* hexagonal InS (P6_3mc, #186): DFT-r2SCAN volume per atom 27.7 Å³ per atom [measured: InS (Pnnm): volume 23.29 Å³/atom (diffraction)]
* trigonal MgZn2Te3 (P3m1, #156): MACE-MPA-0 (machine-learned potential) volume per atom 31.4 Å³ per atom
* monoclinic PdRu3GeSi3 (Pm, #6): DFT-PBE volume per atom 14.4 Å³ per atom
* tetragonal WSO6 (P4mm, #99): DFT-PBEsol volume per atom 12.0 Å³ per atom
* orthorhombic K2OsCl4Br2 (Imm2, #44), at p = 1 GPa: DFT-PBEsol volume per atom 25.4 Å³ per atom
* monoclinic ordered MoVS3.5Se0.5 (Pm, #6): PBE+D3(BJ) volume per atom 17.1 Å³ per atom
* monoclinic HfWO5 (Cm, #8), (100) biaxial strain, ε = +1%: PET-OMAD-S (machine-learned potential) volume per atom 14.3 Å³ per atom
* rhombohedral ordered GeS0.75Se0.25 (R-3m, #166), at p = 1.5 GPa: WC volume per atom 19.8 Å³ per atom
* trigonal PbSiGe2 (P3m1, #156): DFT-PBE volume per atom 27.3 Å³ per atom
* orthorhombic ordered BaSi1.5Ge0.5 (Imm2, #44), -1.5% strain applied along the [010] axis: DFT-PBEsol volume per atom 25.3 Å³ per atom
* tetragonal Sr2NbZrO6 (I4/m, #87): MACE-MPA-0 (machine-learned potential) volume per atom 14.0 Å³ per atom
* wurtzite GaN, (0001) biaxial strain, ε = +0.5%: rSCAN volume per atom 11.8 Å³ per atom [measured: unstrained GaN (P63mc): volume 11.52 Å³/atom (diffraction)]
* GaAl5P6 (Pmm2): DFT-r2SCAN volume per atom 20.5 Å³ per atom
* hexagonal B2NP (P-6m2, #187): rev-vdW-DF2 volume per atom 12.3 Å³ per atom
* NbAg (Pm-3m): DFT-PBE volume per atom 18.1 Å³ per atom
* monoclinic Mg2Cd2CaZnO6 (Cm, #8): r2SCAN+D3(BJ)-ATM volume per atom 14.0 Å³ per atom
* tetragonal La2FeCoSi2 (P-4m2, #115), (100) biaxial strain, ε = -0.5%: PET-OMat-S (machine-learned potential) volume per atom 19.7 Å³ per atom
* cubic KCd13 (Fm-3c, #226): DFT-PBEsol volume per atom 23.0 Å³ per atom [measured: volume 23.39 Å³/atom (diffraction)]
* hexagonal Y3NiAlS7 (P6_3, #173): DFT-PBE (remark: not the ground state) volume per atom 20.2 Å³ per atom
* orthorhombic AgCuSn8 (C222, #21): DFT-PBEsol volume per atom 24.1 Å³ per atom
* hexagonal Ge2SiC (P-6m2, #187), at p = 4 GPa: rev-vdW-DF2 volume per atom 16.9 Å³ per atom
* ZrSnSe4 (P-3m1), +2% biaxial strain in the (0001) plane: PBE+D3(BJ) volume per atom 25.6 Å³ per atom
* cubic In4AsN3 (P-43m, #215): DFT-PBEsol volume per atom 18.2 Å³ per atom
* Sc2InN3 (I4/mmm): DFT-PBE volume per atom 12.1 Å³ per atom
* tetragonal Sr2RuZrO6 (I4/m, #87): DFT-PBE volume per atom 13.3 Å³ per atom
* tetragonal Cs2AuBr4 (I4/mmm, #139): DFT-PBEsol volume per atom 36.4 Å³ per atom
* diamond (C), at p = 1.5 GPa: r2SCAN+rVV10 volume per atom 5.6 Å³ per atom [measured: C (Fd-3m) at ambient pressure: volume 5.67 Å³/atom (323 K, diffraction)]
* orthorhombic ordered InTe0.75S0.25 (Cmmm, #65), (001) biaxial strain, ε = +0.8%: PET-MAD-S 1.6 (machine-learned potential) volume per atom 31.9 Å³ per atom
* hexagonal LuNi5 (P6/mmm, #191), +1% strain applied along the [1-100] axis: DFT-PBE volume per atom 13.4 Å³ per atom [measured: unstrained LuNi5 (P6/mmm): volume 13.39 Å³/atom (diffraction)]
* 24R-SiC, at p = 8 GPa: GFN1-xTB (tight binding) volume per atom 10.9 Å³ per atom [measured: SiC (24-layer polytype, R3m) at ambient pressure: volume 10.37 Å³/atom (diffraction)]
* hexagonal Zn2Sc2O5 (P6_3/mmc, #194): rigid-ion Morse (force field) volume per atom 12.4 Å³ per atom
* A15 V3Pb (Pm-3n, #223): DFT-PBEsol volume per atom 15.3 Å³ per atom [measured: volume 15.04 Å³/atom (diffraction)]